Simulation summary

compound & space group & functional & result & measured \\
\hline
Ag2 S1 Se2 Sn1 & Cmc2$_1$ & r²SCAN+rVV10 & m$_e$* 0.08 m_e & - \\
Y2CoIr3P4 & P-4m2 & DFT-r2SCAN & P 3p orbital occupancy per atom 3.6; phosphorus 3p band centre (filled states only, Fermi level at zero) -5.28 eV & - \\
C$_7$H$_5$O$_2$Cl & P2$_1$ & r²SCAN+rVV10 & mean atomic volume 10 Å3/atom & volume = 11.10 Å³/atom (298 K, diffraction) \\
Rb2K2V2O7 & C2/m & DFT-r2SCAN & O 2p orbital occupancy per atom 4.9; occupied O 2p band center relative to the valence band maximum -1.58 eV & - \\